DFT results

| Crystal | Space group | Case | Theory | Bulk modulus [GPa] | experimental value |
|---|---|---|---|---|---|
| BeCl2 | P-3m1 | - | r2SCAN+D3(BJ) | 36 | - |
| SnGeO4 | Cmmm | - | DFT (PBEsol) | 211 | - |
| Sn3S5Se | P3m1 | - | PET-OMAD-S+D3(BJ) (machine-learned potential) | 44 | - |
| GaAl5P6 | P31m | in the Al5GaAs6 lattice | DFT (PBE) | 47 | - |
| B1 CdSe | - | - | DFT-LDA | 80 | bulk modulus = 74 GPa (6-coordinate, high-pressure phase) |
| β-In2Se3 | R-3m | in the Sb2Se3 lattice | PBE+D3(BJ) | 24 | unstrained In2Se3 (beta' (monoclinic, layered), C2/m): bulk modulus = 41.7 GPa (powder, synchrotron XRD in diamond anvil cell) |
| cubic InN | - | - | PBEsol+D3(BJ) | 145 | InN (P63mc): bulk modulus = 125.5 GPa (powder, x-ray diffraction in a diamond-anvil cell) |
| Se | Pm-3m | - | DFT (r2SCAN) | 76 | Se (P3121): bulk modulus = 8.3 GPa (298 K) |